First-principles data

PBEsol predicts that Ti3W3C5 (space group Cm) ((001) in-plane biaxial strain of +0.8%) has a computed electronic band gap of 0.0 eV.
PBE predicts that LiOsO3 (space group R-3c) ((0001) in-plane biaxial strain of -1.5%) has a N(E) within ~0.2 eV of EF of 0.566 states/eV per atom, an energy relative to the unstrained structure of 4.434 meV/atom and an average in-plane normal stress (+ tensile, − compressive) of -4.399 GPa.
PBE predicts that Fe2WMoO8 (space group P2) (+0.8% biaxial strain in the (010) plane) has a N(E) within ~0.4 eV of EF of 0.478 states/eV per atom, a near-EF spin polarization of -99.50 %, a largest on-site spin moment of 3.624 μ_B, an energy relative to the unstrained structure of 0.932 meV/atom and an average in-plane normal stress (+ tensile, − compressive) of 1.841 GPa.
PBE gives WCrO6 (space group P4/mmm) a D_calc of 5.251 g/cm^3, a ⟨dNN⟩ of 1.851 Å, a cell parameter a of 3.757 Å, a c of 7.434 Å and a mean distance between the chromium site and the 6 closest atoms of 1.854 Å.
PBE gives Cs2Sn2Br3I3 (space group Pmmm) (-0.75% biaxial strain in the (001) plane) an average in-plane normal stress (+ tensile, − compressive) of -0.353 GPa.
PBE gives HfZrVN3 (space group P-3m1) (P-3m1 order with 0% unlike pairs) a D_calc of 9.213 g/cm^3, a ⟨dNN⟩ of 2.193 Å, a cell parameter a of 3.163 Å and a c of 15.09 Å.
PBEsol gives ordered Hg0.5Zn0.5S0.5Se0.5 (space group R3m) (uniaxial [0001] strain of +2%, laterally clamped) an energy relative to the unstrained structure of 2.943 meV/atom and a stress along the uniaxial loading direction (positive for tension) of 2.106 GPa.
r2SCAN+rVV10 predicts that ZrTaTe4 (space group P-3m1) (uniaxial strain ε = -1.5% along [11-20]) has a N(E) within ~0.2 eV of EF of 0.510 states/eV per atom.
PBE predicts that Tl2ZnI4 (space group P21) has a formation enthalpy of -0.8 eV atom⁻¹.
PBEsol predicts that NaAlH4 (space group I41/a) has a mean atomic volume of 11 Å³ per atom. Measurements on NaAlH4 (I41/a) find a volume of 11.92 Å³/atom (diffraction).
PBE predicts that ordered Nb0.75Ta0.25N (space group Pm-3m) has a mean atomic volume of 11 Å³ per atom.
PBEsol predicts that CsMn2P2 (space group I4/mmm) (+0.8% biaxial strain in the (001) plane) has a magnetization M of 0.7 μ_B/atom.